Simulation summary

When FeCo$_{2}$Rh (#119) (lattice fixed to that of FeIr$_{2}$Rh) is calculated with DFT-PBEsol, the mean nearest-neighbour distance is 2.657 Å and the average distance from the Co site to its 12 nearest neighbors is 2.657 Å.
We ran PET-MAD-S 1.6 (machine-learned potential) on AgScPt$_{2}$Ga$_{2}$ (#164) and found that its average volume per atom is 16.3 Å3/atom.
When TlFeMo2O8 (P-3m1) is calculated with PBE+U, the average volume per atom is 18.2 Å3/atom.
We ran r²SCAN+D3(BJ) on VTeS (#10) (FM ordering) and found that its electronic DOS in a window of about ±0.4 eV centered on the Fermi energy is 0.522 states/eV per atom, its spin polarization around the Fermi energy is 67.34 % and its highest spin magnetic moment among all atomic sites is 1.427 Bohr magnetons.
When C$_{2}$H$_{5}$N$_{3}$O$_{3}$ (#9) (at a pressure of 3 GPa) is calculated with HSE06+D3(BJ) (remark: doubtful), the hole effective mass m$_{h}$* harmonically averaged over directions is 3.524 m_e.
We ran DFT (LDA) on Be2CdTe3 (I4/mmm) (remark: doubtful: it includes the strain energy of another functional's geometry) and found that its formation energy is 0.09 eV atom⁻¹.
When MnCoB$_{2}$ (#26) is calculated with PBEsol+SOC, the net spin moment is 0.48 μ_B/atom. Measurements on Co0.5Mn0.5B (alloy, Pnma) find a saturation moment per atom of 0.4245 μB (VSM).
We ran DFT-PBEsol on Au$_{3}$InBi (#156) (+1% isotropic strain within the (0001) plane) and found that its calculated E$_{gap}$ is 0.00 eV.
When MnCo$_{4}$Al$_{5}$ (#123) is calculated with SevenNet-0 (machine-learned potential) (remark: without LO-TO splitting), the maximum zone-center phonon frequency (no LO-TO splitting) is 355 cm^-1.
When Co$_{3}$Al (#123) is calculated with HSE03, the net spin moment is 1.32 μ_B/atom.
We ran r²SCAN+rVV10 on Ta$_{12}$Cu$_{3}$Ni (#139) and found that its average volume per atom is 16.3 Å3/atom.
We ran DFT-r2SCAN on Mo$_{15}$Sn$_{2}$Se$_{19}$ (#167) (-2% isotropic strain within the (0001) plane) and found that its a-axis lattice constant is 9.563 Å, its cell length c is 59.86 Å, its theoretical density is 6.677 g cm⁻³, its mean nearest-neighbour distance is 2.569 Å, its shortest Se–neighbor distance in the first coordination shell is 2.523 Å and its distance from selenium to the furthest atom in its first coordination sphere is 2.796 Å.